As measured, unstrained LiBr (Fm-3m) has a band gap of 7.6 eV. At the HSE06@PBE level, rock-salt LiBr (space group Fm-3m) (+5.4% shear strain between [001] and [110]) shows a calculated Eg^dir of 5.832 eV. At the PET-OMAD-S+D3(BJ) (machine-learned potential) level, Sr2TiHfO6 (strontium titanium hafnium oxide) (space group P4/mmm) shows an atomic volume of 12.5 Å^3/atom. According to PBE, SrGa2P2 (strontium gallium phosphide) (space group P63/mmc) (on the lattice of CaGa2P2) has a B0 of 78 GPa. According to PBEsol, the Ti-Cu-Al compound Ti2CuAl (space group P4/mmm) has an atomic volume of 14.7 Å^3/atom.